Calculated properties

HSE06 run on Al3Co3MoTi in P-4m2, no. 115 finished: calculated band gap = 0.00 eV
HSE06 run on Ga2K2As3 in P2_1/c, no. 14, +2.25% uniaxial strain along [100], other dimensions held finished: calculated band gap = 1.71 eV
r²SCAN+rVV10 run on Pd3Co5 in R3m, no. 160, at 2.5 GPa finished: calculated band gap = 0.00 eV
EV93 run on W3SSe5 in Cm, no. 8 finished: calculated band gap = 1.18 eV
TASK run on CrSi2 in Fddd (remark: doubtful) finished: calculated band gap = 0.18 eV [experiment: CrSi2 (hexagonal): band gap 0.35 eV (indirect, optical measurements)]
GFN1-xTB (tight binding) run on Pt3SnZrSe10 in P3m1, no. 156 (remark: doubtful: it relaxed to a cell whose proportions differ from the given one's by over 8%) finished: calculated band gap = 0.00 eV
evGW0@r²SCAN run on ScCl3 in P6_3/m, no. 176 finished: calculated band gap = 6.68 eV
HSE06@PBE run on MgZn3O4 in Pm finished: calculated band gap = 3.12 eV [experiment: MgZn3O4 (alloy, P63mc): band gap 3.83 eV (film, optical absorption)]
B3PW91 run on tetragonal NbYO4, at 6 GPa finished: calculated band gap = 5.73 eV [experiment: NbYO4 (C2/c) at ambient pressure: band gap 4.1 eV]
r2SCAN run on NiFe3Cu4 in P-4m2, no. 115 finished: calculated band gap = 0.00 eV
B3PW91 run on AlGa3PAs3 in P3m1, no. 156, -1% biaxial strain in the (10-10) plane finished: calculated band gap = 1.98 eV
PBEsol run on AlFe2Hf in P4/mmm, no. 123, P4/mmm order with 67% unlike pairs finished: calculated band gap = 0.00 eV
vdW-DF-cx run on Ni2PdPtCr4 in Cmmm, no. 65, at 10 GPa finished: calculated band gap = 0.00 eV
PBEsol run on WBi2O6 in Aea2, no. 41 finished: calculated band gap = 1.96 eV
LDA run on C10H6N4O4 in Fmmm, no. 69 finished: calculated band gap = 1.92 eV
HSEsol run on Rh3Te2 in R32, no. 155 finished: calculated band gap = 0.00 eV
HSEsol run on Bi3Pd8Sr4Sb in Fmm2, no. 42, +3% biaxial strain in the (010) plane finished: calculated band gap = 0.00 eV
r2SCAN run on BiSbO4 in I41/amd, on the lattice of BiVO4 finished: calculated band gap = 2.66 eV
r²SCAN0 run on PbAs2O6 in P-31m, no. 162 finished: calculated band gap = 4.98 eV
MS-B86bl run on CdCaPH in R-3m, no. 166, on the lattice of CaZnPH finished: calculated band gap = 0.54 eV
HSE12s run on PdBa2S in R-3m, no. 166 finished: calculated band gap = 0.96 eV
HSE06 run on In3GaN3Sb in P3m1, +1.5% uniaxial strain along [0001], other dimensions held finished: calculated band gap = 0.00 eV
PBEsol run on Mo12NbTa in R-3, no. 148, +1.5% biaxial strain in the (0001) plane finished: calculated band gap = 0.00 eV
AM05 run on GaMn4C2As in P-6m2, no. 187, no spin finished: calculated band gap = 0.00 eV